Simulation summary

Formula, Space group, Case, Theory, Remark, Volume [Å³/atom], experiment
orthorhombic TaHfGeO6, "Imm2, orthorhombic", at a pressure of 5 GPa, r2SCAN meta-GGA, -, 10.0, -
hexagonal Ga2Er, "P6/mmm, hexagonal", -1% (10-10) biaxial strain, DFT (PBEsol), -, 19.2, unstrained Ga2Er (P6/mmm): volume = 20.26 Å³/atom (diffraction)
hexagonal CoCuP, "P-62m, hexagonal", -, SevenNet-l3i5 (machine-learned potential), doubtful: it relaxed to a cell whose proportions differ from the given one's by over 8%, 11.6, -
Rb2Te, P63/mmc, at 6 GPa, revPBE+D3(BJ), -, 32.6, -
rhombohedral SnCdPbTe4, "R3m, rhombohedral", -, SevenNet-l3i5 (machine-learned potential), -, 32.4, -
trigonal Cd2SeTe, "P3m1, trigonal", at a pressure of 8 GPa, PBE+D3(BJ), -, 27.4, -
monoclinic Ni3PtGeSi3, "Pm, monoclinic", -, DFT (PBEsol), -, 13.0, -
hexagonal Pd2Ge, "P63/mmc, hexagonal", at a pressure of 7.5 GPa, DFT (PBE), -, 14.7, -
trigonal Sc3C2F, "P-3m1, trigonal", "P3m1-ordered, unlike-pair fraction 17%", r2SCAN meta-GGA, -, 13.4, -
monoclinic ZrHfS4, "P2/m, monoclinic", -, SevenNet-0+D3(BJ) (machine-learned potential), -, 21.6, -
monoclinic InGa2BAs4, "Pm, monoclinic", -, SevenNet-l3i5 (machine-learned potential), -, 22.4, -
orthorhombic Sn2ZrSr3O9, "Cmmm, orthorhombic", -1% (010) biaxial strain, rigid-ion Morse (force field), -, 13.6, -
orthorhombic NiCo4V9Si8, "Immm, orthorhombic", -, DFT (PBE), -, 12.6, -
orthorhombic Ni2Pt3CoFe2, "Pmm2, orthorhombic", -, DFT (PBE), -, 13.1, -
Ba2InSbTe5, Cmc21, -, MACE-MPA-0 (machine-learned potential), -, 37.6, "Ba2InSbTe5 (Pnma): volume = 35.34 Å³/atom (153 K, diffraction)"
orthorhombic ZnMgSi2O6, "Pmc21, orthorhombic", -, SevenNet-l3i5+D3(BJ) (machine-learned potential), -, 8.3, -
orthorhombic TaZrSi2, "Pmm2, orthorhombic", -, DFT (PBE), -, 17.0, -
CdI2-type MgI2, "P-3m1, trigonal", +1.2% (0001) biaxial strain, CHGNet 0.3.0+D3(BJ) (machine-learned potential), -, 33.5, "unstrained MgI2 (P-3m1): volume = 34.18 Å³/atom (150 K, diffraction)"
trigonal Sn2Si5Ge, "P3m1, trigonal", uniaxial strain ε = +1% along [11-20], r2SCAN meta-GGA, -, 24.0, -
hexagonal Cu4Zr3Ge2, "P-62m, hexagonal", -, DFT (PBEsol), -, 15.5, -
alpha-quartz SiO2, P3221, -, revPBE, -, 13.8, volume = 12.62 Å³/atom (diffraction)
η-Sn4Au, "Ccce, orthorhombic", -, DFT (PBEsol), -, 24.9, Sn4Au (Aea2): volume = 24.84 Å³/atom (diffraction)
hexagonal NbHfB4, "P6/mmm, hexagonal", -, LAK, -, 9.8, -
rhombohedral SnMo6S8, "R-3, rhombohedral", -, DFT-LDA, -, 17.6, volume = 18.39 Å³/atom (diffraction)